Simulation summary

Cu<sub>2</sub>TiO<sub>3</sub> (#12) by r2SCAN+U -> bulk modulus K 96 GPa
baria (#187) by DFT (r2SCAN) -> volumetric mass density 6.20 g cm⁻³, signed distance to the hull of all other phases (positive above) 116 meV/atom, E<sub>coh</sub> 5.08 eV/atom; vs measured: BaO (Fm-3m): density = 5.992 g/cm³, cohesive energy = 5.04 eV per atom (with the zero-point motion left in, extrapolated to 0 K, from enthalpies of formation and atomisation)
Mo<sub>3</sub>C (110) surface (#129) by DFT-PBEsol -> surface formation energy 2.28 J m⁻²
Si<sub>5</sub>C<sub>5</sub>H<sub>2</sub> (#156) by r2SCAN+rVV10 -> net magnetic moment μ 0.00 Bohr magnetons per atom
Zr<sub>3</sub>C (10-17) surface (#166) by DFT (r2SCAN) -> surface formation energy 1.70 J m⁻²
Na<sub>4</sub>Fe<sub>5</sub>O<sub>10</sub> (#2) by r2SCAN+U+rVV10 (remark: the magnetic order is undecided) -> largest atomic magnetic moment 3.98 Bohr magnetons, J<sub>s</sub> 0.00 T, lowest energy among non-FM spin configurations, referenced to FM -19 meV per magnetic atom
PbBi<sub>3</sub>Ge<sub>5</sub>O<sub>14</sub>(AsO<sub>4</sub>) (#1) by hybrid DFT (HSE06) -> V/N 15.7 Å3/atom
Li<sub>4</sub>OBrCl (#129) by DFT (r2SCAN) -> volumetric mass density 2.67 g cm⁻³, signed distance to the hull of all other phases (positive above) 15 meV/atom, E<sub>coh</sub> 3.60 eV/atom
K<sub>2</sub>CuSbSe<sub>4</sub> (100) surface (#82) by DFT (r2SCAN) -> surface formation energy 0.21 J m⁻²
Mn<sub>2</sub>O<sub>2</sub>(TeO<sub>3</sub>) (#2) by r2SCAN+U+rVV10 -> largest atomic magnetic moment 3.29 Bohr magnetons, J<sub>s</sub> 0.00 T, lowest energy among non-FM spin configurations, referenced to FM -8 meV per magnetic atom
La<sub>3</sub>IrC<sub>4</sub> (#12) by r2SCAN+rVV10 -> net magnetic moment μ 0.00 Bohr magnetons per atom
Ho<sub>2</sub>Pt (001) surface (#62) by DFT (r2SCAN) -> WF 2.87 eV
tungsten sulfide selenide (#150) by hybrid DFT (HSE06) -> computed band gap E<sub>g</sub> 1.63 eV; vs measured: WSeS (P3m1): optical gap = 1.89 eV (film, 1 layer, 4 K, reflectance contrast and photoluminescence)
A15 triniobium germanide (#223) by BEEF-vdW -> volumetric mass density 8.46 g cm⁻³, signed distance to the hull of all other phases (positive above) 46 meV/atom, N(E<sub>F</sub>) 1.78 per eV per atom; vs measured: density = 8.47 g/cm³ (β-W type, X-ray density)
sodium calcium orthophosphate (#62) by hybrid DFT (HSE06) -> computed band gap E<sub>g</sub> 6.69 eV
ordered Mg<sub>0.75</sub>Zn<sub>0.25</sub>O (110) surface (#221) by the study of adsorption in HSE06+D4 (starting from r2SCAN's structures) (remark: at this coverage) -> HSE06+D4 adsorption energy of hydrogen 0.91 eV
YBi<sub>3</sub>O<sub>6</sub> (#148) by hybrid DFT (HSE06) -> net magnetic moment μ 0.00 Bohr magnetons per atom
ordered Sn<sub>0.125</sub>Ge<sub>0.875</sub> (#215) by r2SCAN+rVV10 -> V/N 24.0 Å3/atom
MgFe<sub>6</sub>Ge<sub>6</sub> (20-21) surface (#191) by DFT (r2SCAN) -> surface formation energy 1.37 J m⁻²
Ag6Ta5TeF36 (Pm) by DFT (r2SCAN) -> net magnetic moment μ 0.00 Bohr magnetons per atom
Be<sub>2</sub>GaSi<sub>2</sub>N<sub>5</sub> (100) surface (#4) by DFT (r2SCAN) -> surface formation energy 2.10 J m⁻²
Fe5Al6 (Immm) by DFT (r2SCAN) -> largest atomic magnetic moment 2.47 Bohr magnetons, J<sub>s</sub> 0.00 T, spin polarization ratio at the Fermi energy (absolute value) 0.00 %, lowest energy among non-FM spin configurations, referenced to FM -17 meV per magnetic atom
Rb<sub>2</sub>CuZnAlTe<sub>4</sub> (#23) by r2SCAN+rVV10 -> computed smallest direct gap 1.98 eV
BaTa<sub>2</sub>MoO<sub>6</sub> (#189) by DFT (r2SCAN) -> net magnetic moment μ 0.00 Bohr magnetons per atom
BiInO<sub>4</sub> (#113) by DFT (r2SCAN) -> G-modulus 63 GPa, E-modulus 167 GPa
TiV2ZnC2 (P-6m2) by DFT (r2SCAN) -> volumetric mass density 5.79 g cm⁻³, signed distance to the hull of all other phases (positive above) 37 meV/atom, E<sub>coh</sub> 5.71 eV/atom, N(E<sub>F</sub>) 0.27 per eV per atom
Cs3K3Mg5F16 (I4mm) by hybrid DFT (HSE06) -> computed smallest direct gap 8.74 eV
Ag8Ru8O27 (P-4m2), neutral O vacancy, O-rich by r2SCAN+U -> ΔE<sub>f</sub> 0.58 eV
tetragonal V<sub>2</sub>O(PO<sub>4</sub>) by DFT (r2SCAN) -> volumetric mass density 3.94 g cm⁻³, signed distance to the hull of all other phases (positive above) -2 meV/atom, E<sub>coh</sub> 5.91 eV/atom, N(E<sub>F</sub>) 0.13 per eV per atom
zirconium orthogermanate (#88), Sb on the Ge site (Sb<sub>Ge</sub>) by the study of a defect in HSE06 (with r2SCAN's lattice and size correction) -> E<sub>C</sub> − E<sub>D</sub> of the dopant (HSE06) 1.65 eV, defect acceptor ionization energy E<sub>A</sub> − E<sub>V</sub> calculated with HSE06 4.13 eV, HSE06 depth of the defect's deepest level from the nearer band edge 1.65 eV
ordered ZnSe<sub>0.5</sub>S<sub>0.5</sub> (#122), P on the S site (P<sub>S</sub>) by the study of a defect (r2SCAN, against HSE06's band edges) -> defect formation energy E<sub>f</sub> (E<sub>F</sub> at midgap, most favorable chemical potentials) 0.52 eV
Ti5Fe2Ru8Sn2Si3 (C2/m), (11-1) surface, no spin by r2SCAN+rVV10 -> surface formation energy 2.97 J m⁻²